Q: What does r2SCAN give for SrMg2Ti2O7 (Imm2) (at p = 12 GPa)?
A: The volume per atom is 10.3 Å³ per atom.

Task: estimate the optB88-vdW result for white tin (tin).
Answer: volume per atom 28.5 Å³ per atom
Measurements on it find a volume of 27.05 Å³/atom (diffraction).

Task: estimate the r2SCAN result for CaGe4O9 (C2) ((010) in-plane biaxial strain of -1%).
Answer: volume per atom 12.0 Å³ per atom

Q: What does LDA give for Sc2ZrN3 (Immm)?
A: The volume per atom is 11.1 Å³ per atom.